K2CO3 [P63/mmc] by r²SCAN → calculated density 2.353 g cm⁻³, average distance from each atom to its closest neighbor 1.788 angstrom, cell length a 5.754 angstrom, cell length c 6.803 angstrom, mean distance between the potassium site and the 6 closest atoms 2.773 angstrom [experiment: a = 5.7, c = 7.31 Å (α, 823 K); K2CO3 (P21/c): density 2.43 g/cm³ (298 K)]
SiGe2C [P-6m2] by GGA-PBE → calculated density 4.772 g cm⁻³, average distance from each atom to its closest neighbor 2.122 angstrom, cell length a 3.034 angstrom, cell length c 16.18 angstrom, mean distance between the silicon site and the 3 closest atoms 1.858 angstrom
PtTiN2 [R-3m] by GGA-PBEsol → calculated density 10.95 g cm⁻³, average distance from each atom to its closest neighbor 2.137 angstrom, cell length a 3.155 angstrom, cell length c 14.30 angstrom, mean distance between the platinum site and the 6 closest atoms 2.269 angstrom
Re₃Cr₃Pt₂ [Amm2] by GGA-PBEsol → calculated density 16.92 g cm⁻³, average distance from each atom to its closest neighbor 2.534 angstrom, cell length a 4.256 angstrom, length of lattice vector b 5.435 angstrom, cell length c 9.376 angstrom, mean distance between the chromium site and the 12 closest atoms 2.661 angstrom
FeMnF₄ [Cmmm] by GGA-PBE → calculated density 3.987 g cm⁻³, average distance from each atom to its closest neighbor 2.058 angstrom, cell length a 6.811 angstrom, length of lattice vector b 6.840 angstrom, cell length c 3.340 angstrom, mean distance between the manganese site and the 6 closest atoms 2.140 angstrom
BaPd2PGe [P4mm] by GGA-PBEsol → calculated density 7.656 g cm⁻³, average distance from each atom to its closest neighbor 2.692 angstrom, cell length a 4.345 angstrom, cell length c 5.212 angstrom
SnMgO₂ [P2₁/m] by PBE+D3(BJ) → calculated density 4.625 g cm⁻³, average distance from each atom to its closest neighbor 2.040 angstrom, cell length a 4.924 angstrom, length of lattice vector b 3.516 angstrom, cell length c 7.417 angstrom, lattice angle β of the conventional cell 101.8 deg
LuTaO₄ [Imm2] by r²SCAN → calculated density 8.978 g cm⁻³, average distance from each atom to its closest neighbor 1.993 angstrom, cell length a 6.914 angstrom, length of lattice vector b 6.936 angstrom, cell length c 12.96 angstrom [experiment: LuTaO4 (phase not stated): density 9.75 g/cm³]
Ge₃C₅ [P4̄3m] by GGA-PBEsol → calculated density 5.708 g cm⁻³, average distance from each atom to its closest neighbor 1.766 angstrom, cell length a 4.324 angstrom, mean distance between the carbon site and the 4 closest atoms 1.835 angstrom
NaNbS2 [P63/mmc] by GGA-PBE → calculated density 4.149 g cm⁻³, average distance from each atom to its closest neighbor 2.587 angstrom, cell length a 3.426 angstrom, cell length c 14.18 angstrom, mean distance between the sulfur site and the 7 closest atoms 2.724 angstrom [experiment: a = 3.336, c = 14.52 Å]
cubic GeTe [Fm3̄m] by r²SCAN → calculated density 6.244 g cm⁻³, average distance from each atom to its closest neighbor 2.986 angstrom, cell length a 5.972 angstrom, mean distance between the tellurium site and the 6 closest atoms 2.986 angstrom [experiment: density 6.14 g/cm³ (halite), a = 6.01 Å (rocksalt)]
In₆BP₅As₂ [I4mm] by r²SCAN → calculated density 5.697 g cm⁻³, average distance from each atom to its closest neighbor 2.486 angstrom, cell length a 3.831 angstrom, cell length c 39.89 angstrom, mean distance between the boron site and the 6 closest atoms 2.442 angstrom
Ga₄N₃As [R3m] by GGA-PBEsol → calculated density 5.997 g cm⁻³, average distance from each atom to its closest neighbor 2.007 angstrom, cell length a 3.325 angstrom, cell length c 34.34 angstrom, mean distance between the nitrogen site and the 4 closest atoms 1.994 angstrom
Pd3Ni3Mg2N2 [P4mm] by GGA-PBE → calculated density 7.369 g cm⁻³, average distance from each atom to its closest neighbor 2.123 angstrom, cell length a 4.022 angstrom, cell length c 7.970 angstrom, mean distance between the magnesium site and the 12 closest atoms 2.836 angstrom
HfZr₃Se₈ [P4̄m2] by GGA-PBE → calculated density 6.205 g cm⁻³, average distance from each atom to its closest neighbor 2.692 angstrom, cell length a 4.640 angstrom, cell length c 13.47 angstrom, mean distance between the selenium site and the 2 closest atoms 2.692 angstrom
CaSrTi₂O₆ [Amm2] by GGA-PBE → calculated density 4.333 g cm⁻³, average distance from each atom to its closest neighbor 2.000 angstrom, cell length a 3.877 angstrom, length of lattice vector b 7.687 angstrom, cell length c 8.215 angstrom, mean distance between the strontium site and the 4 closest atoms 2.608 angstrom
InAl2BN4 [Cm] by PBE+D3(BJ) → calculated density 4.736 g cm⁻³, average distance from each atom to its closest neighbor 1.779 angstrom, cell length a 11.14 angstrom, length of lattice vector b 2.877 angstrom, cell length c 5.158 angstrom, lattice angle β of the conventional cell 91.10 deg
HfC [P63mc] by GGA-PBEsol → calculated density 10.20 g cm⁻³, average distance from each atom to its closest neighbor 2.153 angstrom, cell length a 3.573 angstrom, cell length c 22.44 angstrom, mean distance between the hafnium site and the 4 closest atoms 2.161 angstrom [experiment: HfC (fcc, Fm-3m): density 12.67 g/cm³]
TaMoN₂ [P3̄m1] by GGA-PBEsol → calculated density 12.40 g cm⁻³, average distance from each atom to its closest neighbor 2.186 angstrom, cell length a 2.866 angstrom, cell length c 5.742 angstrom, mean distance between the tantalum site and the 6 closest atoms 2.200 angstrom
Ruddlesden–Popper Li₂SrTa₂O₇ [I4/mmm] by r²SCAN → calculated density 6.737 g cm⁻³, average distance from each atom to its closest neighbor 2.034 angstrom, cell length a 3.955 angstrom, cell length c 18.13 angstrom, mean distance between the strontium site and the 12 closest atoms 2.764 angstrom [experiment: a = 3.95, c = 18.2 Å (diffraction)]
HfNbCN [P3m1] by GGA-PBE → calculated density 10.69 g cm⁻³, average distance from each atom to its closest neighbor 2.241 angstrom, cell length a 3.130 angstrom, cell length c 5.444 angstrom, mean distance between the niobium site and the 6 closest atoms 2.240 angstrom
MoReC2S2 [P2/m] by LDA → calculated density 7.488 g cm⁻³, average distance from each atom to its closest neighbor 2.121 angstrom, cell length a 4.891 angstrom, length of lattice vector b 3.009 angstrom, cell length c 5.682 angstrom, lattice angle β of the conventional cell 100.9 deg
2H-TaS2 [P63/mmc] by PBE+D3(BJ) → calculated density 7.167 g cm⁻³, average distance from each atom to its closest neighbor 2.467 angstrom, cell length a 3.301 angstrom, cell length c 12.04 angstrom, mean distance between the sulfur site and the 3 closest atoms 2.467 angstrom [experiment: density 6.93 g/cm³ (2s, x-ray), a = 3.315, c = 12.1 Å (2s)]
CaCdAsI [Pmm2] by GGA-PBEsol → calculated density 3.949 g cm⁻³, average distance from each atom to its closest neighbor 2.745 angstrom, cell length a 4.586 angstrom, length of lattice vector b 4.878 angstrom, cell length c 6.660 angstrom, mean distance between the cadmium site and the 2 closest atoms 2.541 angstrom
CoAl₃ [P4/mmm] by GGA-PBEsol → calculated density 4.333 g cm⁻³, average distance from each atom to its closest neighbor 2.559 angstrom, cell length a 3.116 angstrom, cell length c 5.522 angstrom, mean distance between the aluminum site and the 10 closest atoms 2.651 angstrom
Sn₂ZrS₆ [P3̄m1] by r2SCAN+D3(BJ) → calculated density 4.209 g cm⁻³, average distance from each atom to its closest neighbor 2.567 angstrom, cell length a 3.662 angstrom, mean distance between the tin site and the 6 closest atoms 2.570 angstrom
Ce₂O₂S [P3̄m1] by GGA-PBE → calculated density 6.205 g cm⁻³, average distance from each atom to its closest neighbor 2.487 angstrom, cell length a 3.954 angstrom, cell length c 6.805 angstrom, mean distance between the cerium site and the 4 closest atoms 2.368 angstrom [experiment: density 6.01 g/cm³ (X-ray), a = 4.001, c = 6.888 Å (trigonal oxysulphide, 0.072 K, neutron powder diffraction)]
SnZrGe2Se8 [Pmm2] by PBE+D3(BJ) → calculated density 5.697 g cm⁻³, average distance from each atom to its closest neighbor 2.594 angstrom, cell length a 3.682 angstrom, length of lattice vector b 5.320 angstrom, cell length c 14.69 angstrom, average first-shell bond length around the Se site 2.633 angstrom
rhombohedral graphite (C) [R-3m], started as C2/m by rev-vdW-DF2 → calculated density 2.292 g cm⁻³, average distance from each atom to its closest neighbor 1.423 angstrom, cell length a 2.465 angstrom, cell length c 9.922 angstrom, d_min(C–any atom) 1.423 angstrom [experiment: a = 2.46, c = 10.1 Å (graphite, rhombohedral (β)); C (phase not stated): density 2.25 g/cm³ (black form)]
RuCoBr₆ [P3̄1m] by PBE+D3(BJ) → calculated density 5.139 g cm⁻³, average distance from each atom to its closest neighbor 2.425 angstrom, cell length a 6.371 angstrom, cell length c 5.878 angstrom, mean distance between the cobalt site and the 6 closest atoms 2.415 angstrom
SbVTe4 [P63/mmc] by PBE+D3(BJ) → calculated density 7.043 g cm⁻³, average distance from each atom to its closest neighbor 2.861 angstrom, cell length a 3.728 angstrom, cell length c 26.76 angstrom, mean distance between the tellurium site and the 3 closest atoms 2.861 angstrom
TiN, +3.6% biaxial strain in the (001) plane by GGA-PBE → calculated density 5.069 g cm⁻³, average distance from each atom to its closest neighbor 2.092 angstrom, shortest Ti–neighbor distance in the first coordination shell 2.092 angstrom, maximum distance from Ti to its first-shell neighbors 2.201 angstrom, out-of-plane strain ε_⊥ for the (001) orientation -1.547 % [experiment: unstrained TiN (Fm-3m): density 5.43 g/cm³ (theoretical (fully dense) value)]